Simulation summary

[GGA-PBEsol] trigonal TiMoAlC in P-3m1, trigonal, pressurized to 2 GPa (remark: without LO-TO splitting): highest phonon wavenumber at q = 0 (without LO–TO splitting) = 673 1/cm
[PBE+D3(BJ)] MoSSe in P-3m1, -1.5% biaxial strain in the (0001) plane (remark: without LO-TO splitting): highest phonon wavenumber at q = 0 (without LO–TO splitting) = 446 1/cm; vs observed: MoSSe (Janus 2H-type monolayer, P3m1): highest zone-centre phonon 444 cm⁻¹ (monolayer, 10 K, Raman)
[PBEsol+U] CaH2O2, two-dimensional (2D) nanosheet (remark: without LO-TO splitting): highest phonon wavenumber at q = 0 (without LO–TO splitting) = 3799 1/cm
[GGA-PBE] TiNbO4 in Cmmm (remark: without LO-TO splitting): highest phonon wavenumber at q = 0 (without LO–TO splitting) = 628 1/cm
[GGA-PBE] Sc2InGaSe6 in P-3m1 (remark: without LO-TO splitting): highest phonon wavenumber at q = 0 (without LO–TO splitting) = 307 1/cm
[GGA-PBEsol] trigonal GeSi5 in P3m1, trigonal, pressurized to 1 GPa (remark: without LO-TO splitting): highest phonon wavenumber at q = 0 (without LO–TO splitting) = 504 1/cm
[PET-MAD-S 1.6 (machine-learned potential)] cubic SrTiO3 in Pm-3m (remark: without LO-TO splitting): highest phonon wavenumber at q = 0 (without LO–TO splitting) = 522 1/cm; vs observed: highest zone-centre phonon 546 cm⁻¹ (cubic perovskite, earlier experimental reports)
[MACE-MPA-0+D3(BJ) (machine-learned potential)] HfSSe in P2/m, -3% biaxial strain in the (100) plane (remark: without LO-TO splitting): highest phonon wavenumber at q = 0 (without LO–TO splitting) = 319 1/cm